Compound	Symmetry	System	experimental value	Functional	Remark	Volume per atom [Å3/atom]
zinc blende AlN	-	-	AlN (P63mc): volume = 10.43 Å³/atom (diffraction)	PBE+D3(BJ)	-	10.4
InNa3Se2	Pmmm	P = 0.5 GPa	-	LDA	doubtful: the k-mesh, or the interpolation on it, may be too coarse	28.5
NiAs-type CoS	P63/mmc	-	volume = 12.66 Å³/atom (diffraction)	PBEsol	-	11.9
Cs2FBr	R-3m	-	-	PET-MAD-S 1.6 (machine-learned potential)	-	36.1
CdMn2O4	I41/a	-	-	SevenNet-0 (machine-learned potential)	not the ground state	12.5
LiZnAuSn	F-43m	-	-	LDA	-	16.6
tetragonal Bi4Ti3O12	-	initial structure: Fmmm	Bi4Ti3O12 (Fmmm): volume = 12.97 Å³/atom (diffraction)	PBE	-	12.9
Ni4InGaAl2	Pmmm	-	-	PBEsol	-	12.6